First-principles data

Calculations on NaCl-type ZnS with PBEsol yield a mean atomic volume of 15.8 Å^3/atom. As measured, ZnS (10-layer polytype, P63mc) has a volume of 19.76 Å³/atom (diffraction).
Calculations on B2 RuTi in Pm-3m (at 3 GPa) with PBEsol yield a mean atomic volume of 13.9 Å^3/atom. In the lab, RuTi (Pm-3m) at ambient pressure shows a volume of 14.42 Å³/atom (diffraction).
With PBEsol, we obtain for Zn4CdO5 in Cm (biaxial ε∥ = -0.8%, (001) plane) a mean atomic volume of 12.5 Å^3/atom.
With PET-OMat-S (machine-learned potential), we obtain for VNiSi in F-43m a mean atomic volume of 13.6 Å^3/atom.
With PBEsol+D3, we obtain for S in P3221 a mean atomic volume of 21.6 Å^3/atom. Experiment gives S (Fddd) a volume of 25.52 Å³/atom (diffraction).
With PET-OMAD-S (machine-learned potential), we obtain for AlInAsSb in R3m (biaxial ε∥ = -1.2%, (0001) plane) a mean atomic volume of 28.1 Å^3/atom.
With PET-OMat-S (machine-learned potential), we obtain for Ti3Pt2NiGe3 in I-4m2 (+1.2% biaxial strain in the (001) plane) a mean atomic volume of 17.2 Å^3/atom.
Calculations on Ti3B2Si in P63/mmc (biaxial ε∥ = -1.6%, (0001) plane) with PBE yield a mean atomic volume of 12.9 Å^3/atom.
Calculations on SnTiPb2O6 in I4/m with PBEsol yield a mean atomic volume of 12.7 Å^3/atom.
Calculations on HfO2 in Pca21 (+2.4% axial strain in the [100] direction) with PBEsol yield a mean atomic volume of 11.2 Å^3/atom. Experiment gives unstrained HfO2 (P21/c) a volume of 11.53 Å³/atom (diffraction).
Calculations on AlScLa2O6 in P4/mmm (at 6 GPa) with PBEsol yield a mean atomic volume of 11.6 Å^3/atom.
With PBE+D3(BJ), we obtain for GaIn3Se2S2 in P3m1 (biaxial ε∥ = -3%, (0001) plane) a mean atomic volume of 25.5 Å^3/atom.
Calculations on WMoO4 in Cm (at 1.5 GPa) with PET-OMat-S+D3(BJ) (machine-learned potential) yield a mean atomic volume of 11.4 Å^3/atom.
With PBEsol, we obtain for L12 PdCu3 in Pm-3m a mean atomic volume of 12.2 Å^3/atom. When PdCu3 (Pm-3m) is measured, the volume is 12.56 Å³/atom (diffraction).
Calculations on Ni2TiZrSi4 in Pm (biaxial ε∥ = +4.5%, (010) plane) with LDA yield a mean atomic volume of 13.9 Å^3/atom.
With SevenNet-l3i5 (machine-learned potential), we obtain for MgCo6Ge6 in P6/mmm a mean atomic volume of 13.2 Å^3/atom. When it is measured, the volume is 13.27 Å³/atom (diffraction).
With PBEsol, we obtain for MnTaB4 in R3m (biaxial ε∥ = -1%, (0001) plane) a mean atomic volume of 8.5 Å^3/atom.
With EAM (force field), we obtain for Pd6PtCo7 in P4/mmm (at 16 GPa) a mean atomic volume of 12.2 Å^3/atom.
Calculations on TaAlLi4O6 in Amm2 (biaxial ε∥ = +1.5%, (100) plane) with PBEsol yield a mean atomic volume of 10.8 Å^3/atom.
With r2SCAN, we obtain for Pd2Ni6Ge7Si in Pm (-0.5% biaxial strain in the (001) plane) a mean atomic volume of 13.8 Å^3/atom.
With PBEsol, we obtain for GeSi5C5Sn in Cm a mean atomic volume of 12.6 Å^3/atom.
With PBEsol, we obtain for Ti2ZrHfN4 in Pmmm (biaxial ε∥ = +0.8%, (010) plane) a mean atomic volume of 10.8 Å^3/atom.
Calculations on CoNb4Si in P4/mcc with PBE yield a mean atomic volume of 16.2 Å^3/atom.
With SevenNet-l3i5 (machine-learned potential), we obtain for Al3InN4 in I4/mmm (+1.2% uniaxial strain along [001]) a mean atomic volume of 9.8 Å^3/atom.
Calculations on AlBSb2 in P-4m2 with PBEsol yield a mean atomic volume of 23.3 Å^3/atom.
Calculations on Ti8Al4CN3 in P2/m (+2% biaxial strain in the (001) plane) with PBE yield a mean atomic volume of 13.8 Å^3/atom.
Calculations on AlBiLa2O6 in P4/mmm with PBE yield a mean atomic volume of 14.5 Å^3/atom.
With PBEsol, we obtain for Al4SbAs3 in P-43m a mean atomic volume of 24.7 Å^3/atom.
With MACE-MPA-0 (machine-learned potential), we obtain for FeCuP in P-62m a mean atomic volume of 11.7 Å^3/atom.
With PBE, we obtain for In4AsPSb2 in Pm (+2% axial strain in the [100] direction) a mean atomic volume of 32.2 Å^3/atom.
Calculations on Zn7MgO8 in R3m (biaxial ε∥ = -0.5%, (10-10) plane) with PET-OMAD-S (machine-learned potential) yield a mean atomic volume of 11.8 Å^3/atom.
With PBEsol, we obtain for Ti2SrBaO6 in Fm-3m (biaxial ε∥ = +0.5%, (001) plane) a mean atomic volume of 12.3 Å^3/atom.